Calculated properties

We ran r2SCAN+U+rVV10 on O₅SnV₂ in Cmcm, orthorhombic and found that its largest atomic moment is 1.47 μB, its magnetisation is 0.00 T and its lead of parallel spins over the best other order is -11 meV per magnetic atom. When OSrTi in C2/m, monoclinic is calculated with r2SCAN, the largest atomic moment is 0.39 μB, the magnetisation is 0.02 T and the size of the spin polarisation at Fermi level is 0.00 %. When Ga₂MnP₄Zn₂ in R3m, rhombohedral is calculated with r2SCAN+rVV10, the largest atomic moment is 3.75 μB, the magnetisation is 0.00 T and the lead of parallel spins over the best other order is -264 meV per magnetic atom. When BiCoRh in F-43m, cubic is calculated with r2SCAN+rVV10, the largest atomic moment is 1.63 μB, the magnetisation is 0.49 T, the size of the spin polarisation at Fermi level is 55 % and the lead of parallel spins over the best other order is 95 meV per magnetic atom. When CuIr₂Ni in P4mm, tetragonal is calculated with r2SCAN (remark: the magnetic order is undecided), the largest atomic moment is 0.48 μB, the magnetisation is 0.12 T, the size of the spin polarisation at Fermi level is 17 % and the lead of parallel spins over the best other order is 2 meV per magnetic atom. When NaCu2O2 in C2/m is calculated with r2SCAN+U, the largest atomic moment is 0.64 μB, the magnetisation is 0.00 T and the lead of parallel spins over the best other order is -1 meV per magnetic atom. As measured, NaCu2O2 (isostructural to LiCu2O2, Pnma) has an ordered moment of 0.64 μB (for Cu, quoted from earlier work). We ran r2SCAN+U on Cu2OsSbO6 in R-3 and found that its largest atomic moment is 1.23 μB, its magnetisation is 0.00 T and its lead of parallel spins over the best other order is -26 meV per magnetic atom. When Mo2CoAs3 in R-3c is calculated with r2SCAN+rVV10, the largest atomic moment is 1.44 μB, the magnetisation is 0.00 T, the size of the spin polarisation at Fermi level is 0.00 % and the lead of parallel spins over the best other order is -87 meV per magnetic atom. When MnNb₄S₁₆Ta₁₉ in Pm, monoclinic is calculated with LDA, the largest atomic moment is 1.62 μB, the magnetisation is 0.00 T, the size of the spin polarisation at Fermi level is 0.00 % and the lead of parallel spins over the best other order is -8 meV per magnetic atom. We ran r2SCAN+U on GaMoO₅Zn₂ in P3m1, trigonal and found that its largest atomic moment is 1.80 μB, its magnetisation is 0.00 T and its lead of parallel spins over the best other order is -33 meV per magnetic atom. When Cr₂SeTe in P-6m2, hexagonal is calculated with r2SCAN, the largest atomic moment is 3.76 μB, the magnetisation is 1.08 T, the size of the spin polarisation at Fermi level is 100 % and the lead of parallel spins over the best other order is 58 meV per magnetic atom. We ran r2SCAN+U on cavoite (CaO₇V₃) (remark: the magnetic order is undecided) and found that its largest atomic moment is 0.71 μB, its magnetisation is 0.00 T and its lead of parallel spins over the best other order is -1 meV per magnetic atom.